DFT results

1. zinc-blende AlP in F-43m: GW (G0W0 from PBEsol) computed VBM–CBM gap 2.30 eV [measured: band gap 2.45 eV (300 K, indirect)]
2. InGaCu2O4 in P-3m1, no. 164: DFT-HSE06 computed lowest direct bandgap 3.015 eV
3. matlockite-type BaFCl in P4/nmm, +0.5% uniaxial strain along [110]: PET-OMAD-S (machine-learned potential) V/N 22.7 Å3/atom [measured: unstrained BaFCl (P4/nmm): volume 23.25 Å³/atom (diffraction)]
4. Ga2Al4As3Sb3 in Cm, +1.5% biaxial strain in the (100) plane, other dimensions held: PET-OMAD-S (machine-learned potential) strain-induced change in total energy 4.406 meV/atom, average in-plane stress (σxx + σyy)/2 (tensile > 0) 1.777 GPa